r²SCAN run on YZrSb (I4/mmm), Bi substituting for Sb, 1 in 10 finished: a-axis lattice constant = 4.282 Å, c-axis lattice parameter = 16.68 Å, average nearest-neighbor distance at the 9-coordinate dopant site = 3.145 Å, relative change in volume per atom = 0.478 %
WC run on Fe5Ni7 (C2/m), (100) surface plane, d_slab = 5.3 Å (remark: doubtful: it includes the strain energy of another functional's geometry) finished: surface energy = 2.9 J/m²
r²SCAN+SOC run on AgCu5 (Cmmm), (010) surface plane, d_slab = 16.4 Å (remark: doubtful: it includes the strain energy of another functional's geometry) finished: surface energy = 1.8 J/m²
GGA-PBEsol run on ordered Zn0.2Cd0.8S0.8Se0.2 (P1) finished: ΔH_mix relative to Cd5S4Se (I-4) and Zn5S4Se (I-4) = 3.650 meV atom⁻¹, hole effective mass (harmonic mean over directions) = 0.281 m_e
r²SCAN+SOC run on Hf3Zr3VBi2 (P31m) finished: average DOS within approximately ±0.4 eV of the Fermi level = 0.758 states/eV per atom
r²SCAN+rVV10 run on ordered SnPtS0.5Se3.5 (Cm), nanosheet, thickness of 2 layers finished: conduction-band effective mass = 0.61 m_e
PET-OMAD-S (machine-learned potential) run on A15-type V3Ge, point defect Va_Ge[0], 32-site supercell, μ_V at the V-rich limit finished: E_f = 2.9 eV
GGA-PBEsol run on α-PbO2-type SnO2 (Pbcn) finished: calculated max. energy gap near EF = 1.253 eV, calculated E_gap (HOMO-LUMO) = 1.253 eV [observed: SnO2 (Pbcn): band gap = 3.74 eV (film, optical transmission)]
r²SCAN run on ScAlGe (P4/nmm), (100) surface plane, d_slab = 7.7 Å finished: average nearest-neighbour interatomic distance = 2.621 Å, distance between the top and bottom atomic planes of the slab = 6.299 Å, shortest nearest-neighbor distance = 2.546 Å
GGA-PBEsol run on ordered CdS0.5Se0.5 (R3m), point defect Se_S[0] (site 1 of 4), 48-atom supercell, elemental reference states finished: E_f = 0.1 eV
r²SCAN run on ordered ZnSe0.8Te0.2 (Cm), point defect Ga_Zn (next to 3 Se and 1 Te), 1-in-15 replacement finished: a-axis lattice constant = 7.073 Å, b lattice parameter = 20.40 Å, c-axis lattice parameter = 4.113 Å, average nearest-neighbor distance at the 4-coordinate dopant site = 2.603 Å, relative change in volume per atom = 1.455 %
GGA-PBEsol run on Hf4ZnGa (P4/mcc), (101) surface, 4.0 Å film finished: average DOS within approximately ±0.2 eV of the Fermi level = 1.268 states/eV per atom
BLYP run on BaMnCO3F2 (P63/m), point defect Cl_O, 1-in-18 replacement finished: net spin magnetization integrated over the cell = 29 μB, highest spin moment of any atom = 4.570 μB
AM05 run on ordered Cd0.6Hg0.4Se (Cm), point defect Mg_Cd (site 2 of 2), 1-in-9 replacement finished: calculated E_gap (HOMO-LUMO) = 0.038 eV
GGA-PBEsol run on NaHClBr (Cm), point defect S_Br, 1-in-9 replacement finished: a-axis lattice constant = 7.856 Å, b lattice parameter = 4.137 Å, c-axis lattice parameter = 6.517 Å, average nearest-neighbor distance at the doped site = 1.387 Å, relative change in volume per atom = -2.856 %
r²SCAN+D3(BJ) run on ordered Mg0.5Hg0.5Te (I-42d), (110) surface plane, d_slab = 13.7 Å finished: calculated lowest direct bandgap = 1.698 eV
PET-OMat-S (machine-learned potential) run on L12 TaCo3 (Pm-3m), Au substituting for Ta, 1 in 8 finished: substitutional energy = 2.9 eV
HSE run on Zr3NbC4 (Cmmm), point defect B_C (next to 2 Nb and 4 Zr), 12.5% B doping finished: average DOS within approximately ±0.4 eV of the Fermi level = 0.145 states/eV per atom
PET-OMat-S (machine-learned potential) run on WNi8 (I4/mmm) finished: polycrystalline shear modulus in the Voigt-Reuss-Hill approximation = 92.77 GPa, E_Hill = 243.2 GPa, elastic constant C11 = 367.5 GPa, elastic constant C12 = 96.53 GPa, elastic constant C13 = 177.1 GPa, elastic constant C33 = 289.2 GPa
r²SCAN run on Ca2LuSbO6 (R-3), (11-20) surface plane, d_slab = 8.6 Å finished: surface energy = 1.4 J/m²
r²SCAN+D3(BJ)-ATM run on RbAu2PSe4 (I222), (001) surface plane, d_slab = 13.1 Å finished: surface energy = 0.2 J/m²
HSE run on M-YTaO4 (C2/c), Nb substituting for Y, 1 in 4 finished: calculated max. energy gap near EF = 3.059 eV, calculated E_gap (HOMO-LUMO) = 1.897 eV, net spin magnetization integrated over the cell = 2 μB, highest spin moment of any atom = 1.256 μB [observed: undoped YTaO4 (C2/c): optical gap = 5.0 eV (single crystal, absorption edge from Tauc plots of polarized transmittance)]
vdW-DF3-opt1 run on Ag2SnS2Se (Cmc21), (100) surface plane, d_slab = 6.1 Å finished: calculated lowest direct bandgap = 1.838 eV
r²SCAN run on MgZnS2 (Pmn21), Al substituting for Zn, 1 in 16 (remark: doubtful) finished: net spin magnetization integrated over the cell = 0.250 μB, highest spin moment of any atom = 0.021 μB
GAM run on MnFe6Co (I4/mmm) finished: average DOS within approximately ±0.4 eV of the Fermi level = 0.867 states/eV per atom, spin polarization near EF = -41.47 %, highest spin moment of any atom = 2.887 μB
GGA-PBEsol run on BaC2 (C2/c), (010) surface plane, d_slab = 9.4 Å finished: electron affinity = 2.0 eV
vdW-DF-cx run on KSeO4 (P-1) finished: heat of formation = -0.9 eV/atom
DSH run on BaTiAs2O8 (C2/m), point defect V_O[0] (site 2 of 3), simulation box of 36 atoms finished: calculated max. energy gap near EF = 5.631 eV, calculated E_gap (HOMO-LUMO) = 5.631 eV
HSE run on Sc4Rh3Cu (P4/mmm), (110) surface, 9.0 Å film (remark: doubtful: it includes the strain energy of another functional's geometry) finished: surface energy = 1.6 J/m²
HISS run on Sc6ReO12 (R-3), (10-11) surface, 11.7 Å film finished: magnetic moment per atom = 0.1 Bohr magnetons per atom
r²SCAN+rVV10 run on FeCo4Pd3Pt3Cu (Pm) finished: average DOS within approximately ±0.4 eV of the Fermi level = 0.715 states/eV per atom, spin polarization near EF = -59.56 %, highest spin moment of any atom = 3.366 μB
HSE run on YAsS (Pnma), (010) surface plane, d_slab = 3.8 Å finished: calculated energy band gap = 1.1 eV